Simulation summary

Within PBEsol, Ag6 Ga1 Zn1 (P6̄m2, hexagonal) (remark: doubtful: two programs disagree under PBEsol) is found to have a RI at 193 nm of 1.018.

C2 Mo2 Nb1 (R3̄m, rhombohedral) was studied in PBEsol, where its single-crystal elastic constant C33 equals 491.4 GPa, its single-crystal elastic constant C44 equals 96.21 GPa, its Poisson's ratio νH in the Hill approximation equals 0.304, its polycrystalline longitudinal sound velocity equals 7.381 km/s, its vt (polycrystal) equals 3.915 km/s and its Debye temperature from elastic wave velocities equals 572.8 K.

Within SevenNet-l3i5 (machine-learned potential), Cu7 Pt2 (P3̄1m, trigonal) is found to have a Voigt–Reuss–Hill shear modulus of 52.12 GPa, a polycrystalline Young's modulus (Hill) of 143.4 GPa, a single-crystal elastic constant C11 of 283.8 GPa, a single-crystal elastic constant C12 of 158.8 GPa, a single-crystal elastic constant C13 of 135.4 GPa and a single-crystal elastic constant C33 of 295.5 GPa.

In1 Pd7 (I4/mmm, tetragonal) (-3% uniaxial strain along [001]) was studied in GFN1-xTB (tight binding), where its strain energy per atom equals 3.010 meV per atom and its longitudinal stress in uniaxial tension (+) or compression (−) equals -1.489 GPa.

BT2 (Pnma, orthorhombic) (+1.5% biaxial strain in the (100) plane, other dimensions held) was studied in PBEsol, where its CBM effective mass equals 1.94 m0.

Within PBEsol, ordered TaW₀.₅Mo₀.₅Co₄ (P3m1, trigonal) is found to have a single-crystal elastic constant C13 of 180.9 GPa, a single-crystal elastic constant C33 of 495.4 GPa, a single-crystal elastic constant C44 of 93.65 GPa, a highest spin magnetic moment among all atomic sites of 0.129 μ_B, a Poisson's ratio νH in the Hill approximation of 0.309 and a polycrystalline longitudinal sound velocity of 5.946 km/s.

Within PET-MAD-S 1.6 (machine-learned potential), Hf2CAs (P63/mmc) (+2% biaxial strain in the (0001) plane) is found to have a volume of 16 Å³ per atom.

Within PBEsol+D3, C4H15B11Br6Pb (P-1) (remark: doubtful) is found to have a hole eff. mass (directional harmonic avg.) of 3.089 m0.

Within mBJ, MgScNO (Pbcm) (remark: doubtful) is found to have a hole eff. mass (directional harmonic avg.) of 0.564 m0.

Within PBEsol, Fe6 Mo1 Ti5 (Immm, orthorhombic) is found to have a net magnetization of 0.1 μB/atom.

Within LDA, ordered Mg₀.₅Zn₀.₅S₀.₅Se₀.₅ (P2/m, monoclinic) (at 9 GPa) is found to have a calculated energy gap of 0.0 eV.

Within PBEsol, LaNiO3 (Imma) is found to have a volume of 11 Å³ per atom. As measured, LaNiO3 (R-3c) has a volume of 11.25 Å³/atom (diffraction).